NaCl-type CsF by rev-vdW-DF2 -> calculated widest gap near the Fermi level 5.301 eV, calculated gap between filled and empty levels 5.301 eV [experiment: band gap = 9.9 eV (rocksalt)]
montroydite (HgO) (space group Pnma), Cu substituting for Hg, 1 in 16 by r2SCAN+D3(BJ) -> calculated widest gap near the Fermi level 1.019 eV, calculated gap between filled and empty levels 1.019 eV [experiment: undoped HgO (Pnma): band gap = 2.2 eV (at an unstated temperature)]
GeBiSbTe4, isolated sheet by PBE -> calculated widest gap near the Fermi level 0.332 eV, calculated gap between filled and empty levels 0.332 eV
MgZn5S3Te3 (space group Pm) by HSE06@PBE -> calculated widest gap near the Fermi level 1.601 eV, calculated gap between filled and empty levels 1.601 eV
HfTiO4 (space group P-421m), neutral Hf vacancy, 24-atom cell by PBE -> calculated widest gap near the Fermi level 2.155 eV, calculated gap between filled and empty levels 0.000 eV [experiment: HfTiO4 (orthorhombic, Pbcn): optical gap = 3.42 eV (film, annealed, indirect allowed transition, XPS Hf:Ti 0.38:0.62, optical absorption)]
CdZnSn2O6 (space group R3), neutral V_Sn defect (site 1 of 2), cell size N_atoms = 40 by PBE -> calculated widest gap near the Fermi level 0.850 eV, calculated gap between filled and empty levels 0.000 eV
γ-GaSe (space group R3m) by HSE06@PBE -> calculated widest gap near the Fermi level 1.517 eV, calculated gap between filled and empty levels 1.517 eV [experiment: band gap = 2.0 eV]
CdZn2STe2 (space group Cm), neutral V_Te defect (next to 2 Cd and 2 Zn), cell size N_atoms = 36 by HSE06@PBE -> calculated widest gap near the Fermi level 1.790 eV, calculated gap between filled and empty levels 1.790 eV
BaSe (space group I4/mmm), biaxially strained by -0.75% in the (001) plane by PBEsol -> calculated widest gap near the Fermi level 1.750 eV, calculated gap between filled and empty levels 1.750 eV [experiment: unstrained BaSe (NaCl type, Fm-3m): band gap = 3.42 eV (single crystal, 2 K, indirect, X conduction band to Γ valence band)]
α-Si3N4 (space group P31c) by mBJ -> calculated widest gap near the Fermi level 6.030 eV, calculated gap between filled and empty levels 6.030 eV [experiment: optical gap = 5.6 eV (powder, diffuse reflectance edge)]
HfSnS2Se2 (space group P3m1), neutral Sn_Se defect (next to 3 Sn), cell size N_atoms = 24 by rSCAN -> calculated widest gap near the Fermi level 0.210 eV, calculated gap between filled and empty levels 0.210 eV
Na2FBr (space group R-3m), neutral V_Na defect, cell size N_atoms = 52 by PBE -> calculated widest gap near the Fermi level 3.265 eV, calculated gap between filled and empty levels 0.000 eV
ordered CdAs0.5P1.5 (space group C2), neutral V_P defect (next to 2 P), cell size N_atoms = 24 by mBJ -> calculated widest gap near the Fermi level 1.307 eV, calculated gap between filled and empty levels 0.000 eV
ordered Sn0.5Ge0.5O2 (space group Cmmm), N_O defect (next to 1 Ge and 2 Sn), 1-in-16 replacement by PBEsol+D3(BJ) -> calculated widest gap near the Fermi level 0.523 eV, calculated gap between filled and empty levels 0.523 eV
cubic perovskite LiBaF3, Mg_Li defect, 1-in-8 replacement by revPBE -> calculated widest gap near the Fermi level 6.899 eV, calculated gap between filled and empty levels 0.000 eV [experiment: undoped LiBaF3 (Pm-3m): optical gap = 10.08 eV (single crystal, VUV absorption edge)]
ordered In0.5Ga0.5P (space group Pmn21), Pb_Ga defect, doped at 1 in 8, biaxially strained by -2.25% in the (001) plane by PBE -> calculated widest gap near the Fermi level 0.437 eV, calculated gap between filled and empty levels 0.000 eV [experiment: undoped In0.5Ga0.5P (alloy, F-43m): band gap = 1.98 eV]
Mg4SnGeSi2N8 (space group P1), neutral Ge-on-Si antisite (site 1 of 2), 32-atom cell by PBEsol -> calculated widest gap near the Fermi level 2.742 eV, calculated gap between filled and empty levels 2.742 eV
In2GaAlO6 (space group P-6m2), Pb substituting for In, 1 in 6 by r2SCAN -> calculated widest gap near the Fermi level 1.177 eV, calculated gap between filled and empty levels 0.000 eV
InGa4AlN6 (space group Cm), C_N defect (site 3 of 4), 1-in-18 replacement by HSEsol -> calculated widest gap near the Fermi level 1.603 eV, calculated gap between filled and empty levels 0.000 eV, net spin moment of the cell 1 μB, largest spin moment on one atom 0.315 μB
stishovite (SiO2) by r2SCAN -> calculated widest gap near the Fermi level 5.501 eV, calculated gap between filled and empty levels 5.501 eV [experiment: optical gap = 8.75 eV (single crystal, 290 K, optical absorption threshold)]
In3Al2P3As2 (space group Cm), neutral Al-on-In antisite (site 1 of 3), 30-atom cell by HSE03 -> calculated widest gap near the Fermi level 1.383 eV, calculated gap between filled and empty levels 1.383 eV
Ni3Zn2O8 (space group P63mc), neutral Zn vacancy (4-fold site), 26-atom cell by r2SCANh -> calculated widest gap near the Fermi level 0.671 eV, calculated gap between filled and empty levels 0.671 eV, net spin moment of the cell 2 μB, largest spin moment on one atom 0.548 μB
HfZrSeS3O2, As_O defect (next to 1 S) in a sheet, biaxial strain ε_∥ = -2%, As doping level 25% by HSE06 -> calculated widest gap near the Fermi level 1.419 eV, calculated gap between filled and empty levels 0.000 eV
HfGeO4 (space group Cmmm), -0.8% biaxial strain in the (010) plane, indexed on the ordered cell by PBEsol -> calculated widest gap near the Fermi level 1.697 eV, calculated gap between filled and empty levels 1.697 eV
GaAlS3 (space group P-1), neutral S_Al defect, cell size N_atoms = 30 by HSE06+D3(BJ) (remark: doubtful) -> calculated widest gap near the Fermi level 1.081 eV
Al5GaN6 (space group P31m), neutral N vacancy (site 3 of 3), 36-atom cell by HSE06@PBE -> calculated widest gap near the Fermi level 3.051 eV, calculated gap between filled and empty levels 0.709 eV, net spin moment of the cell 1 μB, largest spin moment on one atom 0.135 μB
InGa3Al2N6 (space group P-4m2) by PW91 -> calculated widest gap near the Fermi level 1.575 eV, calculated gap between filled and empty levels 1.575 eV
Li2Se (space group Immm), biaxially strained by +0.5% in the (110) plane by HSE06@PBE -> calculated widest gap near the Fermi level 3.773 eV, calculated gap between filled and empty levels 3.773 eV
ordered In0.5Al0.5N (space group P3m1), Zn_In defect (site 2 of 3), 11.1% Zn-doped by PBEsol -> calculated widest gap near the Fermi level 0.598 eV, calculated gap between filled and empty levels 0.000 eV [experiment: In0.5Al0.5N (alloy, wurtzite, P63mc): optical gap = 2.56 eV (film, sputtered on sapphire, degenerate n-type 10^20-10^21 cm-3, Burstein-Moss shifted)]
H12CrN4Cl2I (space group C2/m), Br substituting for Cl, 1 in 4 by PBE -> calculated widest gap near the Fermi level 2.235 eV, calculated gap between filled and empty levels 2.235 eV
perovskite BaZrS3 (space group Pnma) by HSE06 -> calculated widest gap near the Fermi level 1.765 eV, calculated gap between filled and empty levels 1.765 eV [experiment: band gap = 1.85 eV (distorted perovskite, ceramic, optical measurement)]
CdCl2, Sb_Cd defect in a sheet, 14.3% Sb-doped by HSE06@PBE -> calculated widest gap near the Fermi level 3.161 eV, calculated gap between filled and empty levels 1.557 eV, net spin moment of the cell 1 μB, largest spin moment on one atom 0.325 μB